DFT results

Formula & Symmetry & Case & Theory & Result & expt. \\
\hline
tetragonal ZnGa2S4 & #111 & Cd substituting for Zn (Cd(Zn)), 1 in 4 & DFT-r2SCAN & calculated widest gap near the Fermi level 2.449 eV; calculated gap between filled and empty levels 2.449 eV & - \\
monoclinic CaAl2O4 & #11 & Na substituting for Ca (Na(Ca)), 1 in 4 & WC & calculated widest gap near the Fermi level 5.215 eV; calculated gap between filled and empty levels 0.000 eV & - \\
rhombohedral RaSrBr4 & #166 & Bi substituting for Sr (Bi(Sr)), 1 in 4 & PBE0 & calculated widest gap near the Fermi level 2.437 eV; net spin moment of the cell 1 μB; largest spin moment on one atom 0.479 μB & - \\
monoclinic Ga2S3 & Cc & - & GW (G₀W₀@r2SCAN) & calculated widest gap near the Fermi level 3.360 eV; calculated gap between filled and empty levels 3.360 eV & band gap = 3.05 eV (monoclinic, single crystal, 300 K, thermoreflectance) \\